First-principles data

- lithium hafnium chloride (Li$_{2}$HfCl$_{6}$) (R$\bar{3}$, #148), uniaxial strain ∥ [11$\bar{2}$0]: -3%: DFT-LDA cell volume per atom 20.2 Å^3/atom
- W$_{2}$Zr$_{2}$S$_{7}$Se (P3m1, #156): GFN1-xTB (tight binding) (remark: doubtful: it relaxed to a cell whose proportions differ from the given one's by over 8%; without LO-TO splitting) highest optical phonon frequency at Γ 390 cm⁻¹
- iron tin silicide (Fe$_{2}$SnSi$_{3}$) (I4mm, #107): r²SCAN mass per unit volume 6.093 g/cc, mean nearest-neighbour distance 2.389 Å, unit cell dimension a 4.014 Å, cell length c 10.64 Å, mean nearest-neighbour (NN) distance of silicon for a coordination number of 5 2.425 Å, mean nearest-neighbour (NN) distance of tin for a coordination number of 5 2.587 Å
- lead aluminum tin oxide (PbAl$_{2}$SnO$_{6}$) (Amm2, #38): SevenNet-l3i5 (machine-learned potential) enthalpy of formation -2.04 eV atom⁻¹
- CdAgBi (P63mc): GGA-PBEsol bulk modulus 61 GPa
- AlB2-type HfB2 (P6/mmm), +1.5% uniaxial strain along [11-20]: HSE softest optical mode frequency at q = 0 (negative if unstable) 444.8 cm⁻¹
- InAl$_{4}$SbAs$_{4}$ (Imm2, #44), under biaxial strain of +1% in the (001) plane: r²SCAN calculated band gap E$_{g}$ 1.33 eV
- Ge$_{5}$C (P$\bar{6}$m2, #187): GFN1-xTB (tight binding) DOS within ~0.4 eV of E$_{F}$ 0.168 states/eV per atom
- Au-In compound Au$_{2}$In (Cmcm, #63): vdW-DF3-opt1 cell volume per atom 19.6 Å^3/atom
- Sr-Ag-In compound SrAgIn (Imm2, #44), under biaxial strain of -2.25% in the (001) plane: GGA-PBEsol cell volume per atom 25.9 Å^3/atom
- α-Sn: DFT-LDA cell volume per atom 34.0 Å^3/atom; vs experimental value: volume = 34.19 Å³/atom (diffraction)
- sphalerite-type CdSe, (110) plane strained biaxially by -3%, remaining dimensions unchanged: r²SCAN (remark: without LO-TO splitting) highest optical phonon frequency at Γ 184 cm⁻¹; vs experimental value: unstrained CdSe (zincblende, F-43m): zone-centre TO phonon = 169 cm⁻¹ (300 K)
- B19 TiAu (Pmma), -2% biaxial strain in the (100) plane: r²SCAN softest optical mode frequency at q = 0 (negative if unstable) 71.88 cm⁻¹
- gold gallium selenide (AuGaSe$_{2}$) (C2, #5): GGA-PBEsol calculated lowest direct bandgap 1.679 eV
- magnesium zinc selenide (MgZnSe$_{2}$) (P3m1, #156), uniaxial strain ∥ [0001]: -1%: WC E(ε) − E(0) 0.496 meV atom⁻¹, uniaxial normal stress (compression negative) -0.671 GPa
- GaAlB2P4 (Pm), -1.6% biaxial strain in the (100) plane: MACE-MPA-0 (machine-learned potential) (remark: without LO-TO splitting) highest optical phonon frequency at Γ 545 cm⁻¹
- Ti5Pt3 (Cmmm): PET-MAD-S 1.6 (machine-learned potential) enthalpy of formation -0.75 eV atom⁻¹
- In2Sc3P3N2 (C2/m): SOGGA (remark: doubtful: it includes the strain energy of another functional's geometry) enthalpy of formation -0.78 eV atom⁻¹
- B$_{4}$NAs$_{3}$ (Amm2, #38): SevenNet-0 (machine-learned potential) softest optical mode frequency at q = 0 (negative if unstable) -436.7 cm⁻¹
- Be-Ir-Tl compound Be$_{4}$IrTl (F$\bar{4}$3m, #216): GGA-PBEsol softest optical mode frequency at q = 0 (negative if unstable) 135.5 cm⁻¹
- AgSiP (R3m, #160): r²SCAN calculated band gap E$_{g}$ 1.06 eV
- vanadium silicide (V$_{5}$Si) (Cmmm, #65), at 3 GPa: HISS DOS within ~0.2 eV of E$_{F}$ 0.474 states/eV per atom
- strontium tin oxide (SrSnO$_{3}$) (Cmcm, #63): HSE enthalpy of formation -2.20 eV atom⁻¹
- Pb$_{6}$SSe$_{4}$Te (P3m1, #156): GGA-PBEsol mass per unit volume 8.285 g/cc, mean nearest-neighbour distance 3.042 Å, unit cell dimension a 4.330 Å, cell length c 21.22 Å, mean first-shell distance at the Pb site 3.051 Å
- GeSb$_{4}$Se$_{7}$ (P$\bar{3}$m1, #164), under +4.5% shear between [1$\bar{1}$00] and [0001]: optPBE-vdW E(ε) − E(0) 3.529 meV atom⁻¹, shearing stress (τ) 0.935 GPa
- Ti2N2O (Cmc21): GAM Hill shear modulus 31.98 GPa, E$_{VRH}$ 86.35 GPa, Voigt-Reuss-Hill Poisson ratio ν$_{VRH}$ 0.350, polycrystalline longitudinal sound velocity 7.054 km/s, speed of sound (shear waves, polycrystal) 3.389 km/s
- magnesium molybdenum selenide (MgMoSe$_{4}$) (C2/c, #15): r2SCAN+rVV10 mean nearest-neighbour (NN) distance of molybdenum for a coordination number of 6 2.547 Å
- NaInAs$_{2}$O$_{7}$ (C2, #5): r2SCAN+D3(BJ) electron band mass 0.36 mₑ
- calcium hafnium selenide (Ca$_{2}$HfSe$_{4}$) (I4/mmm, #139): SevenNet-l3i5 (machine-learned potential) cell volume per atom 28.4 Å^3/atom
- Pb$_{4}$CdSTe$_{4}$ (R$\bar{3}$m, #166), at 6 GPa: HSE calculated lowest direct bandgap 0.863 eV
- W-Ru-Pt compound W$_{2}$RuPt (Cmmm, #65): SOGGA11 enthalpy of formation -0.15 eV atom⁻¹
- GeSi$_{3}$ (R$\bar{3}$, #148), uniaxial strain ∥ [0001]: -0.5%: PET-OMAD-S (machine-learned potential) cell volume per atom 18.6 Å^3/atom